Calculations on a neutral vacant Ga site (VGa) (next to 2 N) in Ga4NPAs2 [Amm2] (32-site supercell) with DFT-r2SCAN yield a largest atomic shift in the host crystal of 0.576 Å.
Calculations on MgSn5 (10-10) [P-62m] (4.9 Å thick film) with DFT-PBEsol yield a surface formation energy of 0.47 J m-2.
Calculations on CaTl3 (111) [Pm-3m] (22.0 Å thick film) with MACE-MPA-0 (machine-learned potential) yield a surface formation energy of 0.36 J m-2.
With SCAN, we obtain for PbTe2 (001) [Pnnm] (4.7 Å thick film) an electron affinity χ of 3.69 eV.
Calculations on a neutral As-on-In antisite (AsIn) in InGa3PAs3 [Pmm2] (32-atom cell, chemical potentials of the pure elements) with WC (remark: doubtful: it includes the strain energy of another functional's geometry) yield an E_f of 1.77 eV.
With r2SCAN+D3(BJ), we obtain for Nowotny–Juza lithium zinc arsenide (110) (12.5 Å thick film) an electron affinity χ of 2.76 eV.
With DFT (LDA), we obtain for a neutral Si vacancy (next to 4 Ni and 6 Si) in TiNiSi4 [C2/m] (36-atom cell, from the pure elements) (remark: doubtful: it includes the strain energy of another functional's geometry) an E_f of 1.38 eV.
With DFT-HSE06, we obtain for orthorhombic yttrium orthoaluminate a G_VRH of 125.3 GPa, a Young's modulus (Voigt–Reuss–Hill average) of 313.6 GPa, a VRH Poisson's ratio of 0.251, an aggregate compressional wave velocity VP of 8.376 km/s, a transverse elastic wave velocity in the polycrystal of 4.830 km/s and a Debye temperature from elastic constants of 737.9 K. As measured, it has a longitudinal speed of sound of 8.13 km/s (at room temperature, from the elastic moduli and density) and a transverse speed of sound of 4.57 km/s (perovskite structure, polycrystal).
With DFT-HSE06, we obtain for a neutral Sr-on-Li antisite (SrLi) in Li3SrNb4O12 [Im-3] (40-atom cell, chemical potentials of the pure elements) (remark: doubtful: it includes the strain energy of another functional's geometry) an E_f of -0.43 eV.
With DFT-r2SCAN, we obtain for V substituting for Cd in wurtzite CdTe [P63mc] (1 in 18) a total magnetization of the cell of 3 Bohr magnetons and a largest atomic spin magnetic moment of 2.697 Bohr magnetons.
With DFT-HSE06, we obtain for Zn2Ge2Sb3As [C2] a formation enthalpy of -0.10 eV per atom.
With DFT-HSE06, we obtain for Mg2NiTe3 [P6322] (remark: not the ground state; doubtful) a calculated bandgap of 0.00 eV.
With WC, we obtain for a neutral P vacancy in BaPdP [P-6m2] (24-atom cell, from the pure elements) (remark: doubtful: it includes the strain energy of another functional's geometry) an E_f of 2.46 eV.
Calculations on a neutral vacant Fe site (VFe) in ferric phosphate [P-1] (36-site supercell) with HLE16 (remark: doubtful: the run may have ended in a false, metastable or unconverged electronic or spin state) yield a total magnetization of the cell of 2.003 Bohr magnetons.
Calculations on B-site As (AsB) in w-boron nitride (site fraction 1/36) with DFT-PBEsol yield a ΔE_sub of 11.83 eV.
Calculations on SnBi3AsS7 [Cm] with DFT-HSE06 yield a calculated bandgap of 0.22 eV.